Calculations on the (011) surface of PbGe2O6 in P21212 with r2SCAN yield an E_surf of 1.16 J/m².

Calculations on Cu₃Zn₃In in P2₁/m with r2SCAN yield a mean atomic volume of 14.5 Å3/atom.

Calculations on SrAlSbO₄ in P2₁/c with r2SCAN yield a mean atomic volume of 14.9 Å3/atom.

Calculations on a (110)-oriented KSrTiOsO₆ surface in F4̄3m with r2SCAN+U yield a WF of 4.22 eV.

With r2SCAN+U, we obtain for Cu₃Mg₂AlO₈ in P4₃32 a maximum local magnetic moment of 1.01 Bohr magnetons, a saturation magnetic polarisation J_s of 0.00 T and an energy by which FM order is favored over the best competing order of -2.9 meV per magnetic atom.

With r2SCAN+rVV10, we obtain for Hf₃O₅(O₂) in P2₁/c a magnetic moment of 0.00 μB/atom.

With r2SCAN, we obtain for MnCo2Pt in Fm-3m a ΔE_f of -0.16 eV per atom.

Calculations on the (111) surface of KTlHfTiTe4 in P2/m with r2SCAN yield an ionization potential of 3.69 eV.

Calculations on Mg₃ScN₃ in P2/m with r2SCAN yield a mean atomic volume of 13.0 Å3/atom.

Calculations on Mn₂FeZn in P4/mmm with r2SCAN yield a magnetic moment of 2.48 μB/atom.

Calculations on GeSiN₂S in P2₁/c with r2SCAN+rVV10 yield a density ρ of 3.71 g/cm^3, a decomposition energy (negative if stable) of 61 meV/atom and a crystal binding energy relative to isolated atoms of 5.05 eV per atom.

Calculations on CuWO₃ in P4̄ (spin-restricted) with r2SCAN yield a ΔE_f of -1.72 eV per atom.

With r2SCAN, we obtain for Mg2Ta9Be36C28 in P4/mmm a G-modulus of 211 GPa and a Young modulus of 482 GPa.

With r2SCAN, we obtain for Sc₂BC₂F in Pnma a bulk elastic modulus of 109 GPa.

Calculations on a (011̄3)-oriented Sc₃Ru₄Zn₅ surface in P3̄m1 with r2SCAN yield a WF of 3.86 eV.

Calculations on V₃Tc₃MnRu in R3̄m with r2SCAN yield a G-modulus of 132 GPa and a Young modulus of 338 GPa.

Calculations on SbPS₄ in P2₁ with r2SCAN+rVV10 yield a ΔE_f of -0.29 eV per atom.

With r2SCAN+rVV10, we obtain for Zr2SnO5 in Pnma a mean atomic volume of 13.2 Å3/atom.

Calculations on the (011) surface of Al2Ge2O7 in P-1 with r2SCAN yield an E_surf of 1.36 J/m².

With r2SCAN+DMFT at 600 K with U = 7.1 eV and a fixed double counting, we obtain for Fe₅SiB₂ in I4/mcm (u: 7.1, double counting: fixed, bands: r2scan, kelvin: 600) a smaller of the magnetic-ion shares of the valence and conduction band edge states in DMFT, taken as 0 when no gap exists or a wide band sets it of 0.00 %.

With r2SCAN, we obtain for Au₂RuO₆ in C2/m a density ρ of 7.77 g/cm^3, a crystal binding energy relative to isolated atoms of 3.73 eV per atom and a total DOS at the Fermi energy of 0.272 per eV per atom.

Calculations on Ta2Ni8Cu2Zn5Al3 in P-6m2 with r2SCAN yield a G-modulus of 40 GPa and a Young modulus of 111 GPa.

With r2SCAN+rVV10, we obtain for GaTiSbO₆ in P4₂nm a magnetic moment of 0.00 μB/atom.

Calculations on SrMnN in Cmcm with r2SCAN yield a density ρ of 4.15 g/cm^3, a decomposition energy (negative if stable) of 129 meV/atom, a crystal binding energy relative to isolated atoms of 3.83 eV per atom and a total DOS at the Fermi energy of 0.51 per eV per atom.

Calculations on γ-Ge3N4 in Fd-3m with r2SCAN yield a ΔE_f of -0.06 eV per atom. When Ge3N4 (phase not stated) is measured, the formation enthalpy is -15.1 kcal/mol, or -0.0935 eV/atom (298 K).

With r2SCAN, we obtain for Ba3Mo2As4 in F-43m a ΔE_f of -0.83 eV per atom.

With QSGW with the vertex, we obtain for S in P4/n a fundamental gap from vertex-corrected quasiparticle self-consistent GW of 4.31 eV and a smallest direct gap in vertex-corrected quasiparticle self-consistent GW of 4.37 eV. When S (Fddd) is measured, the band gap is 2.65 eV (direct).

With r2SCAN, we obtain for Sc₃Pt₄In in Pmma a density ρ of 12.11 g/cm^3, a decomposition energy (negative if stable) of 17 meV/atom, a crystal binding energy relative to isolated atoms of 5.80 eV per atom and a total DOS at the Fermi energy of 0.46 per eV per atom.

With r2SCAN, we obtain for the (30-31) surface of Fe6Si2B in P-62m an E_surf of 2.40 J/m².

With r2SCAN, we obtain for CsAgF6 in R-3 a density ρ of 4.22 g/cm^3, a decomposition energy (negative if stable) of -42 meV/atom and a crystal binding energy relative to isolated atoms of 2.61 eV per atom.

With r2SCAN, we obtain for YNiHfN₃ in C2/m (spin-restricted) a mean atomic volume of 11.4 Å3/atom.

With r2SCAN, we obtain for PbTiO₃ in Pcca a mean atomic volume of 15.5 Å3/atom. Measurements on PbTiO3 (P4mm) find a volume of 12.67 Å³/atom (158 K, diffraction).